Calculated properties

eta-AuSn4 [Ccce], +1.6% biaxial strain in the (001) plane by PBEsol => average volume per atom 25 A^3/atom; vs experiment: unstrained AuSn4 (Aea2): volume 24.84 Å³/atom (diffraction)
WPt2Cu [P4/mmm] by PET-OMAD-S (machine-learned potential) => incompressibility 232 GPa
MgTa3B8 [P6/mmm] by PBEsol => elastic tensor component C33 399.4 GPa, elastic tensor component C44 167.1 GPa, ν (Hill average) 0.183, aggregate compressional wave velocity V_P 7.218 km/s, v_t (polycrystal) 4.495 km/s, Debye characteristic temperature from elastic data 704.6 K
IrAgCu2 [P4/mmm] by HISS => calculated VBM–CBM gap 0.0 eV